DFT results

Calculations on monoclinic Ge₈S₃Se₂Te₃ (space group C2/m) (at 3 GPa) with r²SCAN yield a mean atomic volume of 21.8 Å³ per atom.
With PBE, we obtain for tetragonal Si₃C (space group P4̄m2) a mean atomic volume of 14.9 Å³ per atom.
Calculations on tetragonal ruthenium platinum vanadium silicide (Ru₃PtVSi₅) (space group P4mm) with r²SCAN yield a mean atomic volume of 12.8 Å³ per atom.
Calculations on rhombohedral InAlNSb (space group R3m) (-2% biaxial strain in the (0001) plane) with LDA yield a mean atomic volume of 20.4 Å³ per atom.
With r²SCAN, we obtain for orthorhombic TiTaCoAl₃ intermetallic (space group Amm2) a mean atomic volume of 14.7 Å³ per atom.
In experiments on InGaO3 (P63/mmc), the volume is 11.42 Å³/atom (diffraction). Calculations on InGaO3 (space group P63/mmc) with LDA yield a mean atomic volume of 11.4 Å³ per atom.
Calculations on monoclinic SnSi₆Ge₇ (space group C2) (+0.5% biaxial strain in the (100) plane) with GFN1-xTB (tight binding) yield a mean atomic volume of 23.8 Å³ per atom.
Experimentally, TiB (Pnma) has a volume of 10.67 Å³/atom (diffraction). With r²SCAN, we obtain for FeB-type TiB a mean atomic volume of 10.6 Å³ per atom.
With optB88-vdW, we obtain for cubic GeSn₇ (space group P4̄3m) (-1.6% uniaxial strain along [110]) a mean atomic volume of 34.7 Å³ per atom.
With r²SCAN, we obtain for Na3W4O12 (space group Im-3m) a mean atomic volume of 12.1 Å³ per atom.
Calculations on orthorhombic lead zirconium tin oxide (Pb₃ZrSn₂O₉) (space group Pmm2) with r²SCAN yield a mean atomic volume of 14.0 Å³ per atom.
Calculations on trigonal GaAlBN₃ (space group P3m1) with PBE yield a mean atomic volume of 9.5 Å³ per atom.
With PBE, we obtain for orthorhombic barium manganese boride (BaMn₄B) (space group Pnma) a mean atomic volume of 16.4 Å³ per atom.
In the lab, NiAl (Pm-3m) shows a volume of 11.96 Å³/atom (diffraction). Calculations on tetragonal NiAl intermetallic (space group P4/nmm) with PET-OMat-S (machine-learned potential) yield a mean atomic volume of 12.6 Å³ per atom.
Calculations on hexagonal TaVCo₆ intermetallic (space group P6̄m2) with PBEsol yield a mean atomic volume of 11.0 Å³ per atom.
With PET-OMat-S (machine-learned potential), we obtain for Mn9InGa2 (space group P-62m) (+1% biaxial strain in the (0001) plane) a mean atomic volume of 12.9 Å³ per atom.
Calculations on monoclinic strontium ruthenium zinc oxide (Sr₆Ru₂ZnO₁₂) (space group C2/m) (at 6 GPa) with PET-OMat-S+D3(BJ) (machine-learned potential) yield a mean atomic volume of 13.3 Å³ per atom.
Calculations on tetragonal SrPbSnTiO₆ (space group I4̄) (-0.75% biaxial strain in the (100) plane) with PET-OMat-S (machine-learned potential) yield a mean atomic volume of 13.0 Å³ per atom.
Calculations on monoclinic lithium tantalum oxide (Li₅TaO₅) (space group C2/m) (-1.6% uniaxial strain along [100]) with PBE yield a mean atomic volume of 9.8 Å³ per atom.
With PBE, we obtain for monoclinic Ag₂Cu₃NiSn₂ intermetallic (space group Pm) (-1.5% biaxial strain in the (100) plane) a mean atomic volume of 15.8 Å³ per atom.
Calculations on trigonal Hf₂SSe₂Te (space group P3m1) with PBE+D3(BJ) yield a mean atomic volume of 24.5 Å³ per atom.
With TPSS, we obtain for tetragonal Au₂Bi₅ intermetallic (space group I4/mmm) (at 8 GPa) a mean atomic volume of 24.4 Å³ per atom.
Calculations on hexagonal RuIr intermetallic (space group P6̄m2) with SCAN yield a mean atomic volume of 13.6 Å³ per atom.
Calculations on orthorhombic VOS (space group Pmn2₁) with PBEsol yield a mean atomic volume of 13.1 Å³ per atom.
In the lab, unstrained Cs3AlF6 (Fm-3m) shows a volume of 20.26 Å³/atom (diffraction). Calculations on cubic Cs3AlF6 (space group Fm-3m) (+1% uniaxial strain along [111]) with PBEsol yield a mean atomic volume of 19.6 Å³ per atom.
With PET-OMAD-S (machine-learned potential), we obtain for orthorhombic tungsten titanium oxide (WTiO₄) (space group Pmmm) (-1.5% biaxial strain in the (100) plane) a mean atomic volume of 10.6 Å³ per atom.
With PBE+U, we obtain for orthorhombic lithium aluminum vanadium oxide (LiAlVO₄) (space group Imma) a mean atomic volume of 10.0 Å³ per atom.
When unstrained NbTe2 (C2/m) is measured, the volume is 26.20 Å³/atom (diffraction). With optB86b-vdW, we obtain for 1T-NbTe₂ (space group P3̄m1) (+3% biaxial strain in the (0001) plane) a mean atomic volume of 27.3 Å³ per atom.
With vdW-DF-C09, we obtain for trigonal tantalum niobium phosphide (TaNbP₂) (space group P3m1) a mean atomic volume of 18.9 Å³ per atom.
Calculations on cubic gallium aluminum nitride (Ga₃AlN₄) (space group P4̄3m) (-0.5% uniaxial strain along [111]) with PBEsol yield a mean atomic volume of 11.1 Å³ per atom.
With WC, we obtain for orthorhombic titanium tungsten oxide (TiWO₅) (space group Pmm2) a mean atomic volume of 13.1 Å³ per atom.
With PET-OMAD-S (machine-learned potential), we obtain for Mg3Zn2O5 (space group C2/m) a mean atomic volume of 9.5 Å³ per atom.